Simulation summary

[rev-vdW-DF2] Ti3Nb2VN6 [Amm2]: density of states N(E) averaged over approximately E_F ± 0.4 eV = 0.464 states/eV per atom
[DFT-PBE] monoclinic AgAuPt2 [P2/m], +1.5% biaxial strain in the (001) plane: V/N = 16.8 Å3/atom
[MACE-MPA-0 (machine-learned potential)] monoclinic Se [C2/m], at 6 GPa (remark: doubtful: it relaxed to a cell whose proportions differ from the given one's by over 8%): V/N = 21.6 Å3/atom [expt.: Se (P21/c) at ambient pressure: volume = 30.28 Å³/atom (diffraction)]
[PET-OMat-S (machine-learned potential)] orthorhombic AuCoIn2 [Cmmm]: V/N = 20.4 Å3/atom
[DFT-PBEsol] orthorhombic N3PW [Amm2], +2% biaxial strain in the (010) plane: V/N = 13.7 Å3/atom
[DFT-PBE] orthorhombic Ge3O8Ti [Immm]: theoretical density = 5.441 g/cm³, average distance from each atom to its closest neighbor = 1.910 Å, a = 5.863 Å, b = 6.386 Å, c-axis length = 6.419 Å, mean Ge-site bond distance (CN = 6) = 1.925 Å
[PET-OMAD-S (machine-learned potential)] YGaAlN3 [P1]: V/N = 12.7 Å3/atom
[DFT-PBEsol] tetragonal ordered Na0.5Li0.5TaO3 [P4/mmm]: ΔH_f = -2.67 eV per atom
[DFT-PBE] hexagonal NaS3SeTeY3 [P-6] (remark: doubtful: it includes the strain energy of another functional's geometry): ΔH_f = -1.41 eV per atom
[DFT-PBEsol] orthorhombic GeSiTaTi [Pmm2], +1% uniaxial strain along [010]: density of states N(E) averaged over approximately E_F ± 0.2 eV = 0.495 states/eV per atom, elastic strain energy = 0.083 meV atom⁻¹, uniaxial stress (tension positive) = 0.388 GPa
[DFT-PBE] cubic MoTi [Pm-3m], on the lattice of NbTi: B_0 = 116 GPa
[MACE-MPA-0 (machine-learned potential)] Pb2CdSn3Te6 [P4/mmm], -0.5% uniaxial strain along [110]: elastic strain energy = 0.218 meV atom⁻¹, uniaxial stress (tension positive) = -0.429 GPa
[rev-vdW-DF2] trigonal Hf3Se2Te6W [P3m1]: ΔH_f = -0.58 eV per atom
[DFT (LDA)] hexagonal MnTe [P63/mmc], -1.2% biaxial strain in the (0001) plane: a = 3.909 Å, c-axis length = 5.138 Å, theoretical density = 8.915 g/cm³, average distance from each atom to its closest neighbor = 2.583 Å, minimum distance from Mn to its nearest neighbors = 2.569 Å, distance from manganese to the furthest atom in its first coordination sphere = 2.597 Å [expt.: unstrained MnTe (hexagonal, P63/mmc): density = 6 g/cm³ (298 K)]
[PBE+U] Eu2RhIn6Pb2 [P4/mmm]: V/N = 26.7 Å3/atom
[DFT-PBEsol] orthorhombic ordered Co2Hf0.5Zr0.5Ge2 [Cmmm]: a = 5.329 Å, b = 9.923 Å, c-axis length = 5.328 Å, theoretical density = 9.382 g/cm³, average distance from each atom to its closest neighbor = 2.405 Å
[HSE06@PBE] cubic AlB3N4 [P-43m], +4.5% uniaxial strain along [111], other dimensions held: calculated smallest direct gap = 4.872 eV
[DFT-PBEsol] orthorhombic InSe [Pnnm], on the lattice of InS (remark: doubtful): Poisson's ratio (Hill) = 0.349, S-wave velocity of the polycrystalline material = 1.737 km s⁻¹, Debye characteristic temperature from elastic data = 204.3 K [expt.: unstrained InSe (hexagonal): Debye temperature = 190 K]
[rev-vdW-DF2] orthorhombic CoFeSeTe [Pmm2], -0.75% biaxial strain in the (001) plane: density of states N(E) averaged over approximately E_F ± 0.2 eV = 0.575 states/eV per atom, ⟨v_F⟩ = 3.114 10⁵ m/s, elastic strain energy = 1.173 meV atom⁻¹, mean in-plane normal stress in the tension-positive convention = -1.078 GPa
[DFT-r2SCAN] monoclinic ordered NiGe0.25Si0.75 [Pm] (remark: doubtful: it includes the strain energy of another functional's geometry): ΔH_f = -0.41 eV per atom
[HSEsol] GaAlO3 [Pm-3m]: calculated band gap = 0.00 eV [expt.: GaAlO3 (alloy, R-3c): band gap = 6.45 eV (film, XPS energy-loss onset)]
[DFT-r2SCAN] YPb2TaO6 [Pmm2]: m_e* = 0.40 m₀
[PET-OMat-S (machine-learned potential)] rhombohedral CoPtSi4 [R-3m]: C44 = 31.78 GPa, Poisson's ratio (Hill) = 0.374, polycrystalline longitudinal sound velocity = 5.454 km s⁻¹, S-wave velocity of the polycrystalline material = 2.447 km s⁻¹, Debye characteristic temperature from elastic data = 336.8 K
[HSE06@PBE] SSeW, two-dimensional crystal (remark: doubtful): CBM depth below vacuum = 3.63 eV
[PBE+rVV10L] rhombohedral ordered Si2.5Ge0.5C2 [R3m] (remark: doubtful): density of states N(E) averaged over approximately E_F ± 0.2 eV = 0.123 states/eV per atom
[PET-OMat-S (machine-learned potential)] InGaAlP3 [P3m1]: Hill-averaged shear modulus G_H = 40.09 GPa, Hill-averaged Young's modulus = 101.2 GPa, C11 = 130.2 GPa, C12 = 43.34 GPa, C13 = 37.07 GPa, C33 = 144.9 GPa
[DFT-r2SCAN] hexagonal ordered K1.5Li1.5Bi [P-6m2]: calculated band gap = 0.59 eV
[DFT-PBEsol] PbGe9 [C2]: V/N = 19.7 Å3/atom
[MACE-MPA-0 (machine-learned potential)] NaCl-type LaN, +2.4% uniaxial strain along [001]: V/N = 18.8 Å3/atom [expt.: unstrained LaN (Fm-3m): volume = 18.30 Å³/atom (diffraction)]
[PW91] rhombohedral CuO2Tl [R-3m]: density of states N(E) averaged over approximately E_F ± 0.2 eV = 0.517 states/eV per atom, ⟨v_F⟩ = 2.317 10⁵ m/s
[PBE+U] hexagonal EuGe2NiPt2 [P63/mmc]: V/N = 18.7 Å3/atom
[DFT-PBEsol] orthorhombic FeH4Ni [Cmmm]: net magnetic moment μ = 0.39 μ_B/atom